Simulation summary

According to PBE, rock salt LiH has an atomic volume of 8.0 Å3/atom. When it is measured, the volume is 8.45 Å³/atom (diffraction).

According to PBEsol, Ag2AlGaS4 [I-4] has a C13 of 63.97 GPa, a C33 of 87.00 GPa, a C44 of 26.31 GPa, a VRH Poisson's ratio of 0.367, a vL (polycrystal) of 4.824 km/s and an aggregate shear-wave velocity VS of 2.212 km/s.

According to PBEsol, Si7Ge3Sn4 [R3m] (at 4.5 GPa) has a DOS within ~0.4 eV of EF of 0.143 states/eV per atom.

At the MACE-MPA-0 (machine-learned potential) level, AgLiTaNbO6 [R3] shows a G_Hill of 49.62 GPa, a modulus of elasticity (Hill average) of 128.1 GPa, a C11 of 180.6 GPa, a C12 of 61.88 GPa, a C13 of 63.16 GPa and a C33 of 179.5 GPa.

At the PBEsol level, SnSiC2 [P6_3mc] (+0.75% uniaxial strain along [11-20]) shows an atomic volume of 13.1 Å3/atom.

At the PBE level, LiIO3 [P63] (-1% biaxial strain in the (0001) plane) shows a static εr of 8.3. Experiment gives unstrained LiIO3 (P63) a static permittivity of 6.6 (for longitudinal-wave transducer element).

According to PET-OMat-S (machine-learned potential), Y2Pd2SiTe [R3m] has a G_Hill of 34.63 GPa, a modulus of elasticity (Hill average) of 90.70 GPa, a C11 of 130.3 GPa, a C12 of 61.15 GPa, a C13 of 52.76 GPa and a C33 of 121.6 GPa.

At the PBE level, ScInSi2O7 [C2] (+1% uniaxial strain along [010]) shows a unit-cell parameter a of 6.637 angstrom, a b lattice parameter of 8.759 angstrom, a unit-cell edge length c of 4.733 angstrom, a density ρ of 4.064 g/cm³, an average nearest-neighbor distance of 1.731 angstrom and a minimum first-shell coordination distance d_min of Si of 1.626 angstrom.

At the MACE-MPA-0 (machine-learned potential) level, HgTiPt2 [Fm-3m] shows a C11 of 108.0 GPa, a C12 of 186.3 GPa and a C44 of 22.93 GPa.

At the PBEsol level, σ-Ni2P2O7 [P2_1/c] (-2% biaxial strain in the (001) plane) (remark: not the ground state) shows a longest O bond length in the first coordination shell of 1.558 angstrom and a (001) out-of-plane strain of 2.170 %.

At the PBE+D3(BJ) level, trigonal Te (+1% uniaxial strain along [1-100]) shows a unit-cell parameter a of 4.345 angstrom, a unit-cell edge length c of 5.955 angstrom, a density ρ of 6.570 g/cm³ and a ⟨ε⊥⟩ of -0.268 %. In experiments on unstrained Te (P3221), a = 4.456, c = 5.928 Å (293 K, selected value from a critical compilation). In experiments on unstrained Te (hexagonal chains, P3121), the density is 6.25 g/cm³ (298 K).

At the PBEsol level, Ba2Fe2OS2F2 [I4/mmm] (-3.6% uniaxial strain along [001]) shows an atomic volume of 17.0 Å3/atom. As measured, unstrained Ba2Fe2OS2F2 (I4/mmm) has a volume of 18.03 Å³/atom (diffraction).